## NaRb3H4 in Pmmm
PET-OMat-S (machine-learned potential) results
bulk modulus B0: 13 GPa

## CuAuO2 in R-3m, under 6 GPa
DFT (PBE) results
volume: 12 Å³ per atom

## TaVSe5 in Pm
DFT (PBE) results
remark: doubtful
a-axis length: 7.365 Å

## Pd3Fe in P4/mmm
DFT (LDA) results
remark: not the ground state
net magnetic moment μ: 0.0 μB/atom
expt.: Pd3Fe (Pm-3m): saturation moment per atom 1.09 μB (experimental moment per formula unit)

## Ag3CuNi2Sn2 in Pm, shear strain of +4.5% between the [100] and [010] directions
DFT (PBEsol) results
density of states within about 0.2 eV of the Fermi energy: 0.442 states/eV per atom
ΔE vs. the undeformed cell: 1.614 meV atom⁻¹
shear stress component: 0.708 GPa

## BiSbSe3 in R3m
DFT (LDA) results
GH: 29.41 GPa
VRH-averaged elastic modulus E: 73.11 GPa
elastic tensor component C11: 100.8 GPa
elastic tensor component C12: 28.10 GPa
elastic tensor component C13: 30.71 GPa
elastic tensor component C33: 58.57 GPa

## LiBO2 in P21/c, -1.5% uniaxial strain along [001]
HSE06@PBE results
calculated VBM–CBM gap: 7.6 eV
expt.: unstrained LiBO2 (P21/c): optical gap 7.56 eV (vacuum-UV transmission cutoff)

## ScMg3 in Pm-3m, constrained to the ScIn3 lattice
AM05 results
bulk modulus B0: 49 GPa

## ordered CdS0.75Se0.25 in P3m1
PBE+D3(BJ) results
conduction-band effective mass: 0.12 m₀

## CsKTeCl6 in F-43m, +2% uniaxial strain along [110]
DFT (PBE) results
remark: doubtful
conduction-band effective mass: 0.69 m₀

## PtPdSi2 in Pmn21, +2.4% [100] uniaxial strain, lateral dimensions fixed
DFT (PBEsol) results
average nearest-neighbor distance: 2.428 Å
shortest center-to-vertex distance in the Pd coordination polyhedron: 2.417 Å
longest Pd–X distance (X = first-shell neighbor): 2.926 Å

## Al3NiN in Pm-3m
SevenNet-l3i5 (machine-learned potential) results
polycrystalline longitudinal sound velocity: 8.627 km s⁻¹
polycrystalline shear wave velocity: 3.848 km s⁻¹
Debye temperature (elastic): 566.7 K